## TaON (tantalum oxide nitride) [No. 166]
HSE06 results
calculated Eg (direct): 3.50 eV
experiment: TaON (C2/m): smallest direct gap 2.59 eV (powder, optical)

## Rb₂CdO₂ [No. 60]
HSE06 results
calculated Eg (direct): 2.71 eV

## Ba3Cd2Zn4O9 [Immm]
HSE06 results
calculated Eg (direct): 2.75 eV

## Ag₉GaS₆ [No. 198]
HSE06 results
calculated Eg (direct): 1.46 eV

## RbLuS₂ [No. 166]
HSE06 results
calculated Eg (direct): 4.12 eV

## magnesium aluminium oxide spinel
r2SCAN results
calculated Eg (direct): 6.21 eV

## Cs₂KAlO₃ [No. 12]
HSE06 results
calculated Eg (direct): 4.40 eV

## ErNiBi [No. 216]
LDA results
remark: 4f levels left out
calculated Eg (direct): 0.78 eV